Calculated properties

LDA gives InGa3N4 (Cm) (-1.5% biaxial strain in the (100) plane) a ΔE vs. the undeformed cell of 7.076 meV per atom and an average in-plane stress (tensile positive) of -6.024 GPa. MS2 gives Zr2RuN3 (P-3m1) (remark: doubtful: it includes the strain energy of another functional's geometry) a formation energy from the elements of -1.2 eV atom⁻¹. r2SCAN predicts that Mg3Zn3S5Se (P3m1) (-1.5% uniaxial strain along [11-20]) has an average Poisson strain of 0.457 %. PBE predicts that Mn3Co6Ga2Si (I4/mmm) (+1% biaxial strain in the (001) plane) has a DOS within ~0.4 eV of E_F of 0.475 states/eV per atom, a spin polarization P close to the Fermi level of 71.63 % and a maximum site-projected spin moment of 2.743 μB. PBE gives NaSbF4 (R-3m) an atomic volume of 15 Å3/atom. Experimentally, NaSbF4 (P21/c) has a volume of 15.89 Å³/atom (diffraction). r²SCAN0 predicts that La2Hf2O7 pyrochlore has a calculated band gap of 7.2 eV. In the lab, La2Hf2O7 (Fd-3m) shows a band gap of 5.6 eV (film, photoconductivity). PET-MAD-S 1.6 (machine-learned potential) gives ordered Ga0.5Al0.5N (P3m1) an atomic volume of 11 Å3/atom. PBEsol predicts that Hf2Y (R-3m) (in the Lu2Y lattice) has a calculated band gap of 0.0 eV. PW91 gives a 2D sheet of Ge2MoCrTe6 a maximum site-projected spin moment of 3.331 μB. LDA gives Sr2ZrPbO6 (P4/mmm) an electron effective mass of 0.19 m0. r2SCAN predicts that MnNi3Cr8O16 (Pmm2) has a net magnetic moment μ of 0.1 μB per atom. PBEsol predicts that Gd2O3 (P6/mmm) has a maximum site-projected spin moment of 6.784 μB.